compound	symmetry	theory	result	expt.
HfO2	C2/m	DFT (r2SCAN)	volume 14.5 Å³ per atom	HfO2 (P21/c): volume 11.53 Å³/atom (diffraction)
(001) TaNb surface	Cmmm	DFT (r2SCAN)	surface energy 2.40 J/m²	-
LaAl47Si16	I4/mmm	DFT (r2SCAN)	volume 15.8 Å³ per atom	-
Ti4Pt2B9	P3m1	DFT (r2SCAN)	density 7.95 g/cm³; energy above competing phases 74 meV/atom; cohesive energy 6.60 eV/atom; states at Fermi level 0.10 per eV per atom	-
(001) Al4(P2S6)3 surface	C2	r2SCAN+rVV10	semilocal electron affinity 3.92 eV; semilocal ionisation energy 6.47 eV	-
MgNiAl6V8O32	P1	r2SCAN+rVV10	volume 11.8 Å³ per atom	-
Ca3Lu2O6	C2/m	DFT (r2SCAN)	energy of formation -3.42 eV per atom	-
NiRuSb6	Pn-3	hybrid DFT (HSE06)	calculated band gap 0.00 eV	-